Computed values

Q: What does WC give for BaSrZr₂O₆ (space group Cmmm)?
A: The average volume per atom is 14.3 Å^3/atom.

Task: estimate the PBEsol result for CoPdNi₂Ge₄ (space group Pm) (-0.75% [100] uniaxial strain).
Answer: average volume per atom 13.6 Å^3/atom

Q: What does PBE give for CsNaCl2 (space group R-3m) (+3% biaxial strain in the (0001) plane)?
A: The average volume per atom is 33.5 Å^3/atom.

Task: estimate the PET-MAD-S 1.6 (machine-learned potential) result for La3Tl (space group Pm-3m) (+1% biaxial strain in the (001) plane).
Answer: average volume per atom 32.8 Å^3/atom
In experiments on unstrained La3Tl (Pm-3m), the volume is 32.39 Å³/atom (diffraction).

Task: estimate the PBE+U result for Rb2CdCoF6 (space group Cmmm).
Answer: average volume per atom 16.5 Å^3/atom

Q: What does PET-MAD-S 1.6 (machine-learned potential) give for Cs₃La₃Si₂I₄ (space group Cc) (biaxially strained by +0.5% in the (001) plane)?
A: The average volume per atom is 44.4 Å^3/atom.

Q: What does PBEsol give for CoPd3Si4 (space group Pm) (+1.2% biaxial strain in the (001) plane)?
A: The average volume per atom is 13.9 Å^3/atom.

Task: estimate the SCAN result for titanium orthosilicate (space group Cmmm).
Answer: average volume per atom 9.1 Å^3/atom

Q: What does PBEsol give for ordered Sn₀.₅Ge₀.₅ (space group P3m1)?
A: The average volume per atom is 28.6 Å^3/atom.

Task: estimate the PBE+D3(BJ) result for WNbO4 (space group P-6m2) (-2% biaxial strain in the (0001) plane).
Answer: average volume per atom 11.5 Å^3/atom

Task: estimate the GFN1-xTB (tight binding) result for hexagonal diamond elemental tin (space group P6₃/mmc).
Answer: average volume per atom 34.5 Å^3/atom
Experimentally, Sn (I41/amd) has a volume of 27.06 Å³/atom (298 K, diffraction).

Task: estimate the PET-OMAD-S+D3(BJ) (machine-learned potential) result for TiSn3S4Se4 (space group P3m1) (+2% uniaxial strain along [0001]).
Answer: average volume per atom 21.9 Å^3/atom

Task: estimate the r2SCAN result for Y₃In₂Al₂GaN₈ (space group Cm) (-1.2% [100] uniaxial strain).
Answer: average volume per atom 12.0 Å^3/atom

Q: What does PBEsol give for Na₂CoGeO₄ (space group Pmn2₁) (biaxially strained by +2% in the (100) plane)?
A: The average volume per atom is 13.6 Å^3/atom.
Experiment gives unstrained Na2CoGeO4 (Pc) a volume of 13.38 Å³/atom (diffraction).

Task: estimate the PBE result for LuNi5 (space group P6/mmm) (+2% uniaxial strain along [1-100]).
Answer: average volume per atom 13.5 Å^3/atom
As measured, unstrained LuNi5 (P6/mmm) has a volume of 13.39 Å³/atom (diffraction).

Q: What does LDA give for CuGeSb₂S₅ (space group P3m1) (biaxially strained by -0.5% in the (0001) plane)?
A: The average volume per atom is 19.3 Å^3/atom.